BaSrLuBiO6 (F-43m) | BLYP+D3 | Γ-point frequency of the computational cell's topmost phonon branch: 673.8 1/cm
monoclinic Ba2CaSnSe3S (Pm, no. 6) | DFT-r2SCAN (remark: doubtful) | hole eff. mass (directional harmonic avg.): 0.495 m_0
orthorhombic La3Zn2 (Immm, no. 71) | LAK (remark: doubtful: it includes the strain energy of another functional's geometry) | formation energy per atom: -0.21 eV/atom
monoclinic TaNbGe2Si2 (C2/m, no. 12) | DFT-r2SCAN | avg. NN distance at the Nb site (10 neighbors): 2.755 Å
tetragonal MgBe2ZnS4 (P-42m, no. 111) | PBEsol+U | Debye temperature from elastic constants: 468.0 K
B20 RhSi (P213) | DFT-r2SCAN | atomic volume: 12.9 Å³ per atom [observed: RhSi (P21/c): volume = 13.04 Å³/atom (diffraction)]
cubic Sr3PBr3 (Pm-3m, no. 221) | DD-r2SCANH | calculated minimum vertical band gap: 2.963 eV
tetragonal K2MgGeO4 (I-4, no. 82) | r2SCAN+D3(BJ) | CBM effective mass: 0.42 m_0
rhombohedral Mg2CdSnS4 (R3m, no. 160) | DFT (LDA) | CBM effective mass: 0.27 m_0
rhombohedral Al2B4N5P (R3, no. 146) | DFT (LDA) | atomic volume: 8.6 Å³ per atom
cubic ZrFeRhGa (F-43m, no. 216), at 9 gigapascals | DFT-PBEsol | density of electronic states g(E) within roughly 0.2 eV on either side of the Fermi level: 0.143 states/eV per atom
monoclinic Ta6O (C2/m, no. 12), (001)-plane biaxial strain: +1.2% | DFT-PBEsol | density of electronic states g(E) within roughly 0.2 eV on either side of the Fermi level: 0.513 states/eV per atom | strain-induced change in total energy: 4.607 meV atom⁻¹ | average in-plane stress (σ_xx + σ_yy)/2 (tensile > 0): 3.869 GPa
zinc-blende magnesium selenide (F-43m, no. 216), (001)-plane biaxial strain: +1.5% | DFT (LDA) | static dielectric constant κ: 7.2
tetragonal Mg6ZnO7 (I4/mmm, no. 139), (110)-plane biaxial strain: +1.6% | DFT-PBEsol | strain-induced change in total energy: 4.264 meV atom⁻¹ | average in-plane stress (σ_xx + σ_yy)/2 (tensile > 0): 4.652 GPa
antiperovskite Sr3SnO (Pm-3m) | SevenNet-0 (machine-learned potential) | formation energy per atom: -1.55 eV/atom
hexagonal Cd2MnS3 (P6_3mc, no. 186) | HLE17 (remark: not the ground state) | magnetization M: 0.83 μB per atom
Ca2MgN2 (C2/m), -0.5% biaxial strain in the (001) plane | DFT-HSE06 | lowest optical-branch frequency at the BZ center (negative for an imaginary mode): 144.2 1/cm
orthorhombic BaSrZnAs2 (Cmc2_1, no. 36) | DFT-PBEsol | B_0: 44 GPa
trigonal MgZn5O6 (P-3m1, no. 164) | rigid-ion Morse (force field) | B_0: 187 GPa
hexagonal LaAgCuIn3 (P-6m2, no. 187) | PET-MAD-S 1.6 (machine-learned potential) | Voigt–Reuss–Hill shear modulus: 32.71 GPa | polycrystalline Young's modulus (Hill): 86.85 GPa | elastic constant C11: 123.9 GPa | elastic constant C12: 64.04 GPa | elastic constant C13: 60.29 GPa | elastic constant C33: 139.7 GPa
monoclinic Ta2NbOs3Rh6 (C2/m, no. 12) | DFT-HSE06 | formation energy per atom: -0.54 eV/atom
monoclinic Sr2ZnO2Cl2 (C2/m, no. 12) | MACE-MPA-0 (machine-learned potential) (remark: without LO-TO splitting) | highest phonon wavenumber at q = 0 (without LO–TO splitting): 673 1/cm
rhombohedral ordered BaSe0.5Te0.5 (R-3m, no. 166) | r2SCAN+rVV10 | atomic volume: 39.5 Å³ per atom
orthorhombic PbLu2O4 (Cmcm, no. 63) | MACE-MPA-0 (machine-learned potential) (remark: doubtful: the cell is unstable against strain in DFT) | B_0: 110 GPa
rhombohedral LiLaSn2O6 (R3, no. 146) | DFT-PBEsol | B_0: 134 GPa
Mo2Cr3Fe (R-3m), -3% uniaxial strain along [11-20] | OFR2 | atomic volume: 12.3 Å³ per atom
Ga2Se2Te (I41md), -1% uniaxial strain along [001] | DFT-r2SCAN | strain-induced change in total energy: 0.377 meV atom⁻¹ | uniaxial stress (tension positive): -0.414 GPa
hexagonal MgCd5 (P-62m, no. 189) | HSEsol | atomic volume: 20.8 Å³ per atom
RbAgHfF6 (P312) | PET-MAD-S 1.6 (machine-learned potential) | formation energy per atom: -3.23 eV/atom
PdAuAgIn (I-4m2), -3.6% biaxial strain in the (100) plane, other dimensions held | DFT-PBEsol | density of electronic states g(E) within roughly 0.2 eV on either side of the Fermi level: 0.361 states/eV per atom | Fermi-surface average of v_F: 9.379 10⁵ m/s | strain-induced change in total energy: 46.46 meV atom⁻¹ | average in-plane stress (σ_xx + σ_yy)/2 (tensile > 0): -13.75 GPa
tetragonal CdAs2 (cadmium diarsenide) (I4_122, no. 98), at 3 gigapascals | AM05 | atomic volume: 23.3 Å³ per atom
Al5P4Sb (I-4) | PET-OMAD-S (machine-learned potential) | atomic volume: 21.9 Å³ per atom